[DFT (r2SCAN)] O3-KCrS₂, spins alternating (0001) planes: maximum local spin moment = 3.097 Bohr magnetons, energy relative to the FM-initialized state = 0.01 meV per Cr atom; vs measured: KCrS2 (R-3m): ordered moment 3.04 μB (for Cr, powder neutron diffraction)
[HSE03] monoclinic Co₃ZnF₈ (P2/m), +3% uniaxial strain along [010]: maximum local spin moment = 2.797 Bohr magnetons
[DFT (PBE)] Gd2Sn2O7 (Fd-3m): maximum local spin moment = 6.776 Bohr magnetons; vs measured: ordered moment 6 μB (pyrochlore, for Gd, 0.1 K, powder neutron diffraction)
[DFT (r2SCAN)] RbFeTiO4 (Imm2): maximum local spin moment = 3.940 Bohr magnetons
[DFT (PBEsol)] Suzuki phase Na₆MnCl₈: maximum local spin moment = 4.337 Bohr magnetons
[PBE+U] CdZnVO4 (P4322): maximum local spin moment = 1.020 Bohr magnetons
[DFT (PBEsol)] TiFeCl₆, freestanding sheet: maximum local spin moment = 3.491 Bohr magnetons
[HSEsol] double perovskite Ba₂CaOsO₆: maximum local spin moment = 1.471 Bohr magnetons
[DFT (r2SCAN)] monoclinic Cu₂CoMn₃O₈ (P2/c): maximum local spin moment = 3.760 Bohr magnetons
[PBE+U] orthorhombic Sr₂FeGaO₅ (Fmmm): maximum local spin moment = 4.210 Bohr magnetons
[AM05+U] FeVO4 (Cmcm), +2.25% shear strain between [001] and [010] (remark: not the ground state): maximum local spin moment = 4.274 Bohr magnetons; vs measured: unstrained FeVO4 (P-1): ordered moment 4.51 μB (for Fe, the largest of three sites, along the ellipse's major axis, at 2 K, by neutron diffraction)
[DFT (LDA)] cubic Co₅O₈ (F4̄3m): maximum local spin moment = 2.505 Bohr magnetons
[DFT (r2SCAN)] rhombohedral LiCr₃Zn₂O₈ (R3̄m): maximum local spin moment = 2.440 Bohr magnetons
[PBE+U] MgGd2TiO6 (P21/c): maximum local spin moment = 6.840 Bohr magnetons
[HSE03] rhombohedral H₃Cu₂O₃I (R3̄m) (remark: doubtful): maximum local spin moment = 0.753 Bohr magnetons
[DFT (r2SCAN)] rhombohedral CrGeO₃ (R3̄): maximum local spin moment = 2.718 Bohr magnetons
[PBE+U] monoclinic RbLiMnO₂ (C2/m): maximum local spin moment = 4.460 Bohr magnetons
[DFT (LDA)] rhombohedral CrI₃: maximum local spin moment = 3.429 Bohr magnetons; vs measured: ordered moment 3 μB (for Cr, 4 K, neutron powder diffraction)
[WC] orthorhombic KRb₃Ni₂O₄ (Amm2), -1.2% biaxial strain in the (001) plane: maximum local spin moment = 1.186 Bohr magnetons
[PBE+U] LiFeSO4 (Cmcm): maximum local spin moment = 2.920 Bohr magnetons
[DFT (LDA)] Co2ZrSnH6 (Amm2), spins alternating (100) planes (remark: doubtful): maximum local spin moment = 0.000 Bohr magnetons
[DFT (PBE)] Ni5Hg2GaC2 (P4/mbm): maximum local spin moment = 0.000 Bohr magnetons
[DFT (r2SCAN)] orthorhombic KNa₄CrO₄ (Pmn2₁): maximum local spin moment = 2.740 Bohr magnetons
[DFT (LDA)] rhombohedral AlBiFe₂O₆ (R3): maximum local spin moment = 3.482 Bohr magnetons